First-principles data

According to revPBE+D3, gamma-CuTi-type ZrAg has a formation energy of -0.14 eV per atom.
According to r2SCAN+rVV10, K2Sn2S5 [C2/c] has a formation energy of -0.93 eV per atom.
According to r²SCAN, Mo [Im-3m] has an orientation-averaged shear modulus G of 126 GPa, a Young's modulus of a randomly oriented polycrystal of 327 GPa, a polycrystalline Poisson's ratio ν of 0.301, an elastic constant C11 of 491 GPa, an elastic constant C12 of 165 GPa and an elastic constant C13 of 165 GPa. As measured, it has a shear modulus of 116 GPa (bcc), a Young's modulus of 317 GPa (bcc, 294 K), a Poisson's ratio of 0.32, a C11 of 464.8 GPa (bcc, 298 K) and a C12 of 172.4 GPa (bcc, single crystal, 298 K).
According to r²SCAN, Ti2Ga [P6_3/mmc] has a lattice parameter c of 5.476 Å. As measured, it has c = 5.501 Å (B8_2 (Ni2In type)).
At the G₀W₀@r2SCAN level, defect chalcopyrite CdIn2Te4 [I-4] (on the r2SCAN+rVV10 structure) shows a theoretical E_gap of 1.87 eV. As measured, CdIn2Te4 (I-4) has a band gap of 1.27 eV (optical absorption).
At the r2SCAN+rVV10, Reuss's bound, as under hydrostatic pressure level, Y-124 (Ba2YCu4O8) shows a compression modulus of 119 GPa. In the lab, it shows a bulk modulus of 106 GPa (Birch equation fit to low-pressure data, with B'=39, neutron diffraction under pressure).
At the PBE level, TaMn2 [P6_3/mmc] shows a formation energy of -0.22 eV per atom. Measurements on it find a formation enthalpy of -43 kJ/mol (give or take 0.026, by direct synthesis calorimetry).
At the PBEsol level, RhGe [Pnma] shows a formation energy of -0.59 eV per atom. In the lab, it shows a formation enthalpy of -110 kJ/mol, or -0.59 eV per atom (by direct synthesis calorimetry).
According to PBE, Ca3WO6 [P21/c] has a volume of 13.2 Å3/atom. As measured, it has a volume of 12.91 Å³/atom (diffraction).
According to r²SCAN, c-BP has a Young's modulus of a randomly oriented polycrystal of 389 GPa, a polycrystalline Poisson's ratio ν of 0.116, an elastic constant C12 of 72.5 GPa, an elastic constant C13 of 72.5 GPa, an elastic constant C44 of 198 GPa and an elastic constant C66 of 198 GPa. Experiment gives it a Young's modulus of 362 GPa (polycrystal, nanoindentation), a Poisson's ratio of 0.19, a C12 of 100 GPa (293 K) and a C44 of 160 GPa (zincblende, 298 K, Brillouin scattering).
According to BLYP, AsI3 [R-3] (remark: it relaxed far from the starting structure) has a volume of 189.7 Å3/atom. In experiments on it, the volume is 40.19 Å³/atom (diffraction).
According to HSE06, Co2FeSi [Fm-3m] has a formation energy of -0.48 eV per atom. When it is measured, the formation enthalpy is -154 kJ/mol (powder, 298 K, high-temperature direct synthesis calorimetry).